Cu8USc3Si8 in I4mm was studied in PBEsol, where its cell volume per atom equals 14.5 Å^3/atom. Cu2Ge3O8 in C2/m was studied in MACE-MPA-0 (machine-learned potential) (remark: not the ground state), where its cell volume per atom equals 10.8 Å^3/atom. BeSeO in P213 was studied in PBEsol, where its cell volume per atom equals 11.2 Å^3/atom. Within TM, Al4FeSc2Ge2 in I4/mmm is found to have a cell volume per atom of 16.7 Å^3/atom. Within vdW-DF-C09, CaOCl in C2/m is found to have a cell volume per atom of 18.8 Å^3/atom. Within PBEsol, Au3Pt in I4/mmm is found to have a cell volume per atom of 16.5 Å^3/atom. Within r2SCAN, Ni3PtCu12 in Im-3m is found to have a cell volume per atom of 11.5 Å^3/atom. Within HSE06, Cs2TiBr5I in I4mm is found to have a cell volume per atom of 38.5 Å^3/atom. yttrium monoxide in R-3m was studied in PBEsol, where its cell volume per atom equals 17.6 Å^3/atom. Al4ScN5 in Imm2 was studied in BEEF-vdW, where its cell volume per atom equals 11.4 Å^3/atom. Li2RhGa in F-43m was studied in optB88-vdW, where its cell volume per atom equals 13.4 Å^3/atom. Experimentally, it has a volume of 13.72 Å³/atom (diffraction). Co4Nb2V5Hf in I4/mmm was studied in PBEsol, where its cell volume per atom equals 13.5 Å^3/atom. Within PBEsol, Al3IrNb2 in P63/mmc is found to have a cell volume per atom of 15.3 Å^3/atom. Within SevenNet-0+D3(BJ) (machine-learned potential), Be2MgP2 in P-3m1 is found to have a cell volume per atom of 13.7 Å^3/atom. Ga2In2BAs5 in I-4m2 was studied in PET-MAD-S 1.6+D3(BJ) (machine-learned potential), where its cell volume per atom equals 22.5 Å^3/atom. Within HSE06, HgF2 in Fm-3m is found to have a cell volume per atom of 14.4 Å^3/atom. As measured, it has a volume of 14.17 Å³/atom (diffraction).